Simulation summary

| compound | space group | system | method | remark | result | measured |
|---|---|---|---|---|---|---|
| trigonal PbB2O3F2 | P31m | - | HSE | - | theoretical electronic band gap 6.73 eV | - |
| rhombohedral AsP3 | R3 | carriers: holes, per-atom: 0.1 | r²SCAN | - | r2SCAN Tc for p-type doping of 0.1 holes per atom 12.2 K; superconducting Tc from an anisotropic r2SCAN calculation at a hole concentration of 0.1 per atom 12.6 K; λ (r2SCAN, 0.1 holes/atom) 1.20; logarithmic average phonon frequency ω_log at 0.1 holes per atom in r2SCAN 10.8 meV | - |
| trigonal SbAsTe2S | P3m1 | - | HSE06, on the structure from r²SCAN+rVV10 | - | electronic contribution to the relative permittivity at the HSE06 level 23.25 | - |
| tetragonal TeO2 | I41/amd | wavelength: 193 | HSE | - | 193 nm refractive index calculated with the HSE06 hybrid functional 2.15; birefringence at 193 nm from the HSE06 band structure 0.232 | - |
| Th3P4-type Th3Sb4 | - | temperature: 600, bands: hse06, carriers: electrons, doping: 19 | r²SCAN's bands fitted to HSE06's (with spin-orbit coupling) | - | band-gap energy of the bands employed, from HSE06 with spin-orbit coupling (SOC) 0.09 eV | - |
| tetragonal Hf4Si3AsTe4 | P-42m | - | GGA-PBEsol | - | intrinsic resistivity at 300 K 18.1 μΩ cm | - |
| trigonal Sr2Na2N | P-3m1 | - | r²SCAN | - | ρ_calc 2.32 g/cm^3; energy relative to competing phases 9 meV per atom; cohesive energy (E_coh) 2.51 eV per atom; density of states at the Fermi energy 0.38 per eV per atom | - |
| rock-salt NaF | Fm-3m | - | PBEsol, harmonic | - | lowest non-acoustic phonon frequency at Γ using the PBEsol functional (negative values denote imaginary modes) 240 1/cm; highest Γ-point phonon frequency without LO-TO splitting (PBEsol) 240 1/cm; PBEsol-calculated frequency of the lowest-lying cell-doubling phonon (negative for an unstable mode) 141 1/cm; largest imaginary phonon frequency from PBEsol (shown as negative, 0 if none) 0 1/cm; upper edge of the PBEsol phonon spectrum 401 1/cm; mean vibrational frequency calculated with the PBEsol functional 218 1/cm | highest zone-centre phonon = 250.5 cm⁻¹ |
| L10 MnIr | P4/mmm | (201) surface | r²SCAN | - | specific surface energy 2.62 J m⁻² | - |
| rhombohedral Ti3La4O12 | R-3 | - | GGA-PBEsol | - | compression modulus 165 GPa | - |
| AgGa2AsS2 | I-4m2 | - | r²SCAN | - | shear modulus 28 GPa; elastic modulus (E) 73 GPa | - |
| hexagonal Ga2Fe9Ge3Te8 | P-6m2 | - | r²SCAN | - | shear modulus 15 GPa; elastic modulus (E) 38 GPa | - |
| cubic RhLi6H8 | Fm-3m | - | isotropic Eliashberg theory in r²SCAN | - | superconducting transition temperature from isotropic Eliashberg theory 0.0 K | - |
| GaP3N6 | I-42d | - | r²SCAN | - | formation energy per atom -0.48 eV per atom | - |
| orthorhombic CoYC | Pmmm | - | r²SCAN, quasi-harmonic to first order | - | r²SCAN orientation-averaged coefficient of linear thermal expansion at 300 K 5.9 10⁻⁶/K; mean αL (r²SCAN, 300–1000 K) 7.0 10⁻⁶/K; Grüneisen γ (300 K, r²SCAN) 1.04; isochoric temperature derivative of pressure at 300 K from r2SCAN 2.28 MPa/K | - |
| trigonal ZnMgSrP2 | P3m1 | - | r²SCAN+rVV10 | - | shear modulus 47 GPa; elastic modulus (E) 113 GPa | - |
| PSe | P21/c | (302) surface | r²SCAN+rVV10 | - | specific surface energy 0.15 J m⁻² | - |
| cubic Ti5Cu12O16 | I23 | - | r²SCAN with independent particles and HSE06's gap | - | Abbe number Vd 14.4; polarization anisotropy of the absorption onset 0.00 eV; electronic contribution to the relative permittivity at the independent-particle level 3.49; photovoltaic efficiency limit for an absorber thickness of 500 nm 0.9 %; α at λ = 589 nm 0.00 per μm | - |
| orthorhombic MgCr2O9P2 | Pnma | - | r²SCAN+U | - | ρ_calc 3.60 g/cm^3; energy relative to competing phases 40 meV per atom | - |
| cubic NiSiP | P213 | - | r²SCAN | - | formation energy per atom -0.13 eV per atom | - |
| hexagonal Ba3SiO | P63/m | - | HSEsol | - | theoretical Eg (direct) 1.05 eV; theoretical band gap in the presence of spin-orbit coupling 1.02 eV; ρ_calc 5.11 g/cm^3; energy relative to competing phases 34 meV per atom | Ba3SiO (orthorhombic inverse perovskite, Pnma): band gap = 0.62 eV (ceramic, 300 K, diffuse reflectance) |
| orthorhombic Mg2GeSe3 | Imm2 | - | r²SCAN+rVV10 | - | formation energy per atom -1.01 eV per atom | - |
| tetragonal ThLaAs2 | P4/mmm | - | r²SCAN+rVV10 | - | V/N 27.9 Å³/atom | - |
| orthorhombic ZrCs2O3 | Cmcm | - | r²SCAN+rVV10 | - | formation energy per atom -2.73 eV per atom | - |
| cubic MoHf | Pm-3m | - | r²SCAN | - | formation energy per atom 0.06 eV per atom | - |
| rhombohedral HfNi3Y4O14 | R-3m | (10-11) slab, no spin | r²SCAN+U | may be polar | specific surface energy 1.49 J m⁻² | - |
| tetragonal Zr2N | I41/amd | - | GGA-PBEsol | - | ρ_calc 6.80 g/cm^3; energy relative to competing phases -30 meV per atom; density of states at the Fermi energy 0.41 per eV per atom | - |
| Pd2Cu3 | I4/mmm | - | r²SCAN, harmonic | - | lowest Γ-point optical phonon frequency (r2SCAN, negative if imaginary) 117 1/cm; r2SCAN frequency of the highest-lying Γ phonon before the LO-TO correction 225 1/cm; softest cell-doubling zone-boundary phonon in r2SCAN (imaginary frequencies given as negative) 33 1/cm; most negative vibrational frequency with the r2SCAN meta-GGA (0 if all frequencies are real) 0 1/cm; r²SCAN maximum phonon frequency ω_max 242 1/cm; phonon DOS centroid (r2SCAN) 157 1/cm | - |
| rhombohedral In3Se4 | R-3m | - | optB86b-vdW | - | V/N 25.4 Å³/atom | - |
| hexagonal InCu3 | P63/mmc | - | r²SCAN+rVV10, from the Fermi surface | - | average unscreened plasma frequency 8.12 eV | - |
| monoclinic SbAsSe3 | P21/c | - | r²SCAN | - | compression modulus 13 GPa | - |
| LaYW2N6 | Pc | - | r²SCANh | - | total magnetic moment per atom 0.00 μB per atom | - |